Simulation summary

According to r²SCAN, Sn3As2 in Pn-3m (at 1.5 GPa) has a volume of 29.8 Å³ per atom.
At the PBE+rVV10L level, zinc-blende GaN in F-43m shows a bulk modulus of 176 GPa. In experiments on GaN (hexagonal, P63mc), the bulk modulus is 188 GPa.
According to GGA-PBEsol, tetragonal VCaBaO4 in I4mm, #107 (constrained to the SrCaVO4 lattice) has a density of states within about 0.2 eV of the Fermi level of 0.321 states/eV per atom, a spin polarisation near the Fermi level of 80.24 % and a largest spin moment on one atom of 0.679 μB.
According to GGA-PBE, Ni2Cu3 in C2/m (+1.5% biaxial strain in the (100) plane, other dimensions held) (remark: doubtful) has a density of states within about 0.2 eV of the Fermi level of 0.798 states/eV per atom.
According to LAK, monoclinic GeSi9 in Cm, #8 (uniaxially strained by +2% along [010], zero transverse strain) has a mean electron effective mass of 0.31 electron masses.
According to r²SCAN, delafossite RhCuO2 in R-3m, #166 (under uniaxial strain of -1.6% in the [1-100] direction) has a lattice constant a of 3.056 Å, a lattice constant c of 17.14 Å, a density of 7.059 g/cm³, a mean distance to the nearest neighbour of 1.887 Å, a shortest distance from Cu to its first shell of neighbours of 1.834 Å and a longest distance from Cu to its first shell of neighbours of 1.834 Å. Experiment gives unstrained RhCuO2 (R-3m) a = 3.082, c = 17.094 Å (powder X-ray diffraction at room temperature).
At the PET-OMat-S (machine-learned potential) level, Mg3MnO4 in Pm-3m (-2% biaxial strain in the (001) plane) shows an energy relative to the unstrained cell of 7.287 meV/atom and a mean in-plane stress, positive in tension of -5.982 GPa.
According to LDA, Ti2VMoN2 in Imm2 (+1% uniaxial strain along [010]) has a volume of 11.5 Å³ per atom.
At the r2SCAN+rVV10 level, trigonal ZnGe2SiO5 in P3m1, #156 (remark: without LO-TO splitting) shows a highest zone-center phonon frequency of 771 cm⁻¹.
At the GGA-PBEsol level, cubic cobalt(II,III) oxide in Fd-3m, #227 shows a net magnetic moment of 0.00 μB per atom.
According to GGA-PBEsol, trigonal Ga2InSc3N6 in P3m1, #156 has a hole mass (harmonic mean over directions) of 0.624 m_e, a shear modulus (Hill average) of 112.2 GPa, a Young's modulus (Hill average) of 285.9 GPa, an elastic constant C11 of 399.8 GPa and an elastic constant C12 of 136.2 GPa.
At the GGA-PBE level, cubic GeTiO3 in Pm-3m, #221 (remark: doubtful) shows a hole mass (harmonic mean over directions) of 1.507 m_e.
At the GGA-PBEsol level, monoclinic MnLiSeTe in Cm, #8 (under uniaxial strain of +1.5% in the [100] direction) shows a density of states within about 0.4 eV of the Fermi level of 0.256 states/eV per atom, a largest spin moment on one atom of 3.884 μB and a uniaxial stress, positive in tension of 0.594 GPa.
According to GGA-PBEsol, trigonal Zn2Mg2S3Se in P3m1, #156 has a lowest optical phonon at the zone centre (negative if imaginary) of 49.74 cm⁻¹, a mean electronic relative permittivity of 5.276 and a long-wavelength refractive index (mean over directions) of 2.297.
At the r²SCAN level, cubic gallium antimonide (remark: doubtful) shows a density of 5.503 g/cm³. Experiment gives GaSb (F-43m) a density of 5.61 g/cm³ (cubic).
According to GGA-PBE, orthorhombic SnGeSi2O8 in Pmmm, #47 has a hole mass (harmonic mean over directions) of 1.422 m_e.
According to LDA, a sheet of Mo3S4Se2 (+0.5% biaxial strain in its plane) (remark: without LO-TO splitting) has a highest zone-center phonon frequency of 455 cm⁻¹.
At the r²SCAN level, monoclinic IrTi2HfSi4 in Pm, #6 ((001) plane strained biaxially by +1.2%) shows a lattice constant a of 5.045 Å, a lattice constant b of 3.822 Å, a lattice constant c of 6.266 Å, a density of 7.956 g/cm³, a mean distance to the nearest neighbour of 2.518 Å and a shortest distance from Hf to its first shell of neighbours of 2.650 Å.
According to MACE-MPA-0 (machine-learned potential), tetragonal TeMoO6 in P4/mmm, #123 has a lowest optical phonon at the zone centre (negative if imaginary) of -223.8 cm⁻¹.
At the r²SCAN level, tetragonal NiCo2Si6 in I4/mmm, #139 ((001) plane strained biaxially by -1.2%) shows a calculated band gap of 0.00 eV.
At the GGA-PBEsol level, rhombohedral Fe2BiLaO6 in R3, #146 ((0001) plane strained biaxially by -0.8%) (remark: doubtful: the cells may be in different spin or electronic states, so their differences needn't come from the stated change) shows a density of states within about 0.2 eV of the Fermi level of 0.416 states/eV per atom, a spin polarisation near the Fermi level of -98.44 %, a largest spin moment on one atom of 3.215 μB, an energy relative to the unstrained cell of 1.407 meV/atom and a mean in-plane stress, positive in tension of -1.181 GPa.
According to r²SCAN, rock-salt cadmium telluride has a density of states within about 0.2 eV of the Fermi level of 0.341 states/eV per atom and a mean Fermi velocity of 5.074 10⁵ m/s.
At the GGA-PBE level, a 2D form of germanium monosulfide (+2.4% equibiaxial in-plane strain) shows an electron affinity of 3.27 eV.
According to GGA-PBE, trigonal PbCa2F6 in P-3m1, #164 ((11-20) plane strained biaxially by +1%) has an energy relative to the unstrained cell of 0.962 meV/atom and a mean in-plane stress, positive in tension of 1.020 GPa.